1. tetragonal Cs2ZnF5 (P4/mmm), +1% equibiaxial strain in (001): HSE06 (remark: without LO-TO splitting) highest Γ-point phonon frequency 464 cm^-1
2. SnGeSe4 (C2/m), +1.5% biaxial strain in the (100) plane: r2SCAN+D3(BJ) (remark: without LO-TO splitting) highest Γ-point phonon frequency 265 cm^-1
3. cubic MgLa3O (Pm-3m): PBEsol (remark: without LO-TO splitting) highest Γ-point phonon frequency 342 cm^-1
4. 2H-stannic sulfide (P-3m1), -4.5% equibiaxial strain in (0001): r2SCAN+D3(BJ) (remark: without LO-TO splitting) highest Γ-point phonon frequency 381 cm^-1 [experiment: unstrained SnS2 (P-3m1): highest zone-centre phonon = 339 cm⁻¹ (single crystal, room-temperature far-infrared reflectivity)]